DFT-PBE run on BaAg2O2 [P-3m1] finished: shear modulus (Hill average) = 18.36 GPa, Young's modulus (Hill average) = 50.52 GPa, elastic constant C11 = 92.73 GPa, elastic constant C12 = 42.52 GPa, elastic constant C13 = 61.82 GPa, elastic constant C33 = 101.4 GPa
PET-MAD-S 1.6 (machine-learned potential) run on Li5NaCl6 [C2/m] finished: shear modulus (Hill average) = 20.40 GPa, Young's modulus (Hill average) = 51.03 GPa, Poisson's ratio (Hill average) = 0.251, longitudinal speed of sound in a polycrystal = 5.381 km/s, transverse speed of sound in a polycrystal = 3.103 km/s, elastic Debye temperature = 393.9 K
PET-OMat-S (machine-learned potential) run on RuCoNi [P3m1] finished: shear modulus (Hill average) = 111.6 GPa, Young's modulus (Hill average) = 282.6 GPa, elastic constant C11 = 390.8 GPa, elastic constant C12 = 143.3 GPa, elastic constant C13 = 94.69 GPa, elastic constant C33 = 372.2 GPa
MACE-MPA-0 (machine-learned potential) run on HfTa2C2Si [P-3m1] finished: shear modulus (Hill average) = 73.52 GPa, Young's modulus (Hill average) = 196.2 GPa, elastic constant C11 = 353.9 GPa, elastic constant C12 = 138.7 GPa, elastic constant C13 = 142.2 GPa, elastic constant C33 = 250.9 GPa
PET-OMat-S (machine-learned potential) run on Ti4Pt3NiSi8 [Pm] finished: shear modulus (Hill average) = 46.21 GPa, Young's modulus (Hill average) = 124.3 GPa
PET-OMat-S (machine-learned potential) run on TiPt2NiSi4 [Pm] finished: shear modulus (Hill average) = 50.18 GPa, Young's modulus (Hill average) = 135.5 GPa
GFN1-xTB (tight binding) run on h-boron nitride [P63/mmc] finished: shear modulus (Hill average) = 79.68 GPa, Young's modulus (Hill average) = 197.6 GPa, energy relative to the P-6m2 structure = -0.34 meV/atom [measured: Young's modulus = 35 GPa (hexagonal, ceramic, hot-pressed, perpendicular to pressing direction); BN (cubic, F-43m): shear modulus = 405 GPa (polycrystal, 298 K)]
MACE-MPA-0 (machine-learned potential) run on Co2PdFe [P21/m] finished: shear modulus (Hill average) = 45.25 GPa, Young's modulus (Hill average) = 124.1 GPa, Poisson's ratio (Hill average) = 0.371, longitudinal speed of sound in a polycrystal = 4.877 km/s, transverse speed of sound in a polycrystal = 2.208 km/s, elastic Debye temperature = 319.1 K
SevenNet-0 (machine-learned potential) run on PdNi3SiGe3 [Pm] finished: shear modulus (Hill average) = 29.83 GPa, Young's modulus (Hill average) = 83.52 GPa
PET-OMat-S (machine-learned potential) run on NaLiBa2Sb2 [P-62m] finished: shear modulus (Hill average) = 12.87 GPa, Young's modulus (Hill average) = 33.40 GPa, elastic constant C11 = 36.72 GPa, elastic constant C12 = 23.84 GPa, elastic constant C13 = 18.22 GPa, elastic constant C33 = 55.97 GPa
DFT-PBE run on Li3NbS4 [P-43m] finished: shear modulus (Hill average) = 6.30 GPa, Young's modulus (Hill average) = 15.68 GPa, elastic constant C11 = 28.22 GPa, elastic constant C12 = 1.18 GPa, elastic constant C44 = 3.57 GPa
PET-MAD-S 1.6 (machine-learned potential) run on Li2ClF [P4/mmm] finished: shear modulus (Hill average) = 29.46 GPa, Young's modulus (Hill average) = 72.01 GPa, elastic constant C11 = 89.84 GPa, elastic constant C12 = 12.38 GPa, elastic constant C13 = 24.04 GPa, elastic constant C33 = 88.87 GPa
PET-OMat-S (machine-learned potential) run on RuNi3Si4 [Pm] finished: shear modulus (Hill average) = 89.53 GPa, Young's modulus (Hill average) = 230.2 GPa, Poisson's ratio (Hill average) = 0.285, longitudinal speed of sound in a polycrystal = 6.801 km/s, transverse speed of sound in a polycrystal = 3.727 km/s, elastic Debye temperature = 532.5 K
PET-OMat-S (machine-learned potential) run on tungsten (W) finished: shear modulus (Hill average) = 141.7 GPa, Young's modulus (Hill average) = 366.2 GPa, elastic constant C11 = 490.4 GPa, elastic constant C12 = 194.3 GPa, elastic constant C44 = 137.7 GPa, Poisson's ratio (Hill average) = 0.292 [measured: shear modulus = 160.6 GPa (293 K), Young's modulus = 410 GPa (wire), C11 = 512.6 GPa (single crystal, 293 K, ultrasonic), C12 = 199 GPa (single crystal, 298 K), C44 = 151.4 GPa (single crystal), Poisson's ratio = 0.278 (treated as isotropic solid)]
PET-OMat-S (machine-learned potential) run on YSc3InN5 [R3m] finished: shear modulus (Hill average) = 113.3 GPa, Young's modulus (Hill average) = 280.5 GPa, elastic constant C11 = 348.3 GPa, elastic constant C12 = 101.9 GPa, elastic constant C13 = 88.24 GPa, elastic constant C33 = 349.2 GPa
rigid-ion Morse (force field) run on Mg4Zn3O7 [C2/m], 52% unlike-species pairs, C2/m ordering finished: shear modulus (Hill average) = 105.7 GPa, Young's modulus (Hill average) = 264.3 GPa, energy relative to the Cm order = 0.471 meV/atom
rev-vdW-DF2 run on boron arsenide (BAs) [P-6m2] finished: shear modulus (Hill average) = 38.89 GPa, Young's modulus (Hill average) = 96.02 GPa, elastic constant C11 = 336.0 GPa, elastic constant C12 = 97.93 GPa, elastic constant C13 = -0.16 GPa [measured: BAs (cubic, F-43m): Young's modulus = 388 GPa (single crystal); BAs (zincblende, F-43m): shear modulus = 128 GPa (single crystal, averaged)]
DFT-PBE run on alpha-lithium nitride finished: shear modulus (Hill average) = 34.58 GPa, Young's modulus (Hill average) = 85.53 GPa, elastic constant C11 = 125.0 GPa, elastic constant C12 = 31.55 GPa, elastic constant C13 = 7.06 GPa [measured: C11 = 114 GPa (acoustic slopes of measured phonon dispersion curves), C12 = 38 GPa (acoustic slopes of measured phonon dispersion curves)]
PET-OMat-S (machine-learned potential) run on TiSnS2Se2 [Cm] finished: shear modulus (Hill average) = 19.59 GPa, Young's modulus (Hill average) = 49.33 GPa, Poisson's ratio (Hill average) = 0.259, longitudinal speed of sound in a polycrystal = 3.676 km/s, transverse speed of sound in a polycrystal = 2.095 km/s, elastic Debye temperature = 240.0 K
PET-OMat-S (machine-learned potential) run on Cd3In [Pm-3m], lattice parameters set to Ag3In values finished: shear modulus (Hill average) = 25.77 GPa, Young's modulus (Hill average) = 72.62 GPa, elastic constant C11 = 174.3 GPa, elastic constant C12 = 112.2 GPa, elastic constant C44 = 22.76 GPa, Poisson's ratio (Hill average) = 0.409
MACE-MPA-0 (machine-learned potential) run on Li3Na [Fm-3m] finished: shear modulus (Hill average) = 4.46 GPa, Young's modulus (Hill average) = 11.73 GPa, elastic constant C11 = 12.31 GPa, elastic constant C12 = 9.62 GPa, elastic constant C44 = 9.36 GPa, Poisson's ratio (Hill average) = 0.314
DFT-PBEsol run on InGaAs2 [P-4m2], lattice parameters set to InGaP2 values finished: shear modulus (Hill average) = 31.76 GPa, Young's modulus (Hill average) = 86.29 GPa, elastic constant C11 = 153.8 GPa, elastic constant C12 = 61.88 GPa, elastic constant C13 = 88.02 GPa
PET-MAD-S 1.6 (machine-learned potential) run on NiAs-type aluminum arsenide finished: shear modulus (Hill average) = 28.69 GPa, Young's modulus (Hill average) = 77.80 GPa, elastic constant C11 = 143.4 GPa, elastic constant C12 = 63.63 GPa, elastic constant C13 = 58.14 GPa, elastic constant C33 = 162.4 GPa [measured: AlAs (F-43m): shear modulus = 44 GPa, Young's modulus = 116 GPa]
PET-OMAD-S (machine-learned potential) run on W2MoSe9 [Cmmm] finished: shear modulus (Hill average) = 24.44 GPa, Young's modulus (Hill average) = 64.69 GPa
r2SCAN+D3(BJ) run on Be2BiI [P3m1] finished: shear modulus (Hill average) = 11.59 GPa, Young's modulus (Hill average) = 30.24 GPa, elastic constant C11 = 77.73 GPa, elastic constant C12 = 47.83 GPa, elastic constant C13 = 2.22 GPa
PET-OMAD-S (machine-learned potential) run on scandium (Sc) [Fm-3m] finished: shear modulus (Hill average) = 24.03 GPa, Young's modulus (Hill average) = 61.99 GPa, elastic constant C11 = 72.29 GPa, elastic constant C12 = 37.69 GPa, elastic constant C44 = 29.94 GPa [measured: Sc (P63/mmc): Young's modulus = 74.4 GPa (CRC handbook value); Sc (hcp, P63/mmc): shear modulus = 28.8 GPa (polycrystal)]
MACE-MPA-0 (machine-learned potential) run on In3Al3N2P4 [P3m1] finished: shear modulus (Hill average) = 31.10 GPa, Young's modulus (Hill average) = 83.09 GPa, elastic constant C11 = 116.3 GPa, elastic constant C12 = 69.53 GPa, elastic constant C13 = 53.68 GPa, elastic constant C33 = 179.9 GPa
PET-OMat-S (machine-learned potential) run on Mg2Mn2N [P4/mmm] (remark: not the ground state) finished: shear modulus (Hill average) = 47.38 GPa, Young's modulus (Hill average) = 114.3 GPa, elastic constant C11 = 132.2 GPa, elastic constant C12 = 19.23 GPa, elastic constant C13 = 39.88 GPa, elastic constant C33 = 121.6 GPa
PET-MAD-S 1.6 (machine-learned potential) run on TaSiC2 [R3m] finished: shear modulus (Hill average) = 105.4 GPa, Young's modulus (Hill average) = 270.3 GPa, elastic constant C11 = 366.4 GPa, elastic constant C12 = 88.28 GPa, elastic constant C13 = 137.8 GPa, elastic constant C33 = 411.0 GPa
PET-OMat-S (machine-learned potential) run on Al3PAs2 [I-4m2] finished: shear modulus (Hill average) = 41.87 GPa, Young's modulus (Hill average) = 105.2 GPa, elastic constant C11 = 135.9 GPa, elastic constant C12 = 27.86 GPa, elastic constant C13 = 52.65 GPa, elastic constant C33 = 109.8 GPa
GFN1-xTB (tight binding) run on SnGe [P3m1] finished: shear modulus (Hill average) = 12.07 GPa, Young's modulus (Hill average) = 33.89 GPa, elastic constant C11 = 69.16 GPa, elastic constant C12 = 55.45 GPa, elastic constant C13 = 46.12 GPa, elastic constant C33 = 98.46 GPa
PET-OMat-S (machine-learned potential) run on HfTi3Si8 [Amm2] finished: shear modulus (Hill average) = 88.49 GPa, Young's modulus (Hill average) = 215.9 GPa